Simulation summary

1. SnC (P63mc), V substituting for Sn (site 2 of 2), under +0.8% of biaxial strain in the (0001) plane, 25% V: GGA-PBEsol computed widest DOS gap near the Fermi level EF 0.447 eV, computed E_LUMO − E_HOMO 0.000 eV
2. Ta3CN2(010) (Amm2), slab thickness = 13.5 Å: GGA-PBE (remark: doubtful: it includes the strain energy of another functional's geometry) specific surface energy 3.52 J m-2
3. AlCuCo(110) (F-43m), slab thickness = 7.7 Å: PET-OMat-S (machine-learned potential) specific surface energy 0.65 J m-2
4. bulk Janus 3R-MoSSe, two-dimensional (2D) nanosheet, layer count 2: optB88-vdW (remark: doubtful) electron affinity 3.99 eV
5. ZnBeO2(110) (I-42d), slab thickness = 9.1 Å: GGA-PBE specific surface energy 1.03 J m-2
6. Al3Co (Pm-3m), Ga_Al center, substitution level 1/24: GGA-PBEsol substitution energy E_sub 0.22 eV
7. 1T-PtSe2, two-dimensional (2D) nanosheet, layer count 3: GGA-PBE (remark: doubtful) vacuum work function 4.58 eV
8. Al2TiZrSb2 (F222), neutral Ti_Sb center, cell size N_atoms = 36: GGA-PBE density of states within about 0.4 eV of the Fermi energy 0.575 states/eV per atom
9. CrCuSe2(11-20) (R3m), slab thickness = 3.7 Å: GGA-PBEsol ⟨dNN⟩ 2.350 Å, film thickness measured between the outermost atomic centers 2.402 Å, shortest nearest-neighbor distance 2.339 Å
10. rock-salt ScN (Fm-3m), (001) surface, 9.0 Å film: optB88-vdW ionization potential (IP) 3.85 eV
11. ZnMgO2(11-20) (R-3m), slab thickness = 7.5 Å: HSEsol computed smallest direct gap 2.324 eV; vs measured: ZnMgO2 (alloy, P63mc): band gap = 4.5 eV (film)
12. MoTaS4 (P-6m2), neutral Va_S center (next to 3 Ta), cell size N_atoms = 24: r2SCAN+rVV10 density of states within about 0.4 eV of the Fermi energy 0.233 states/eV per atom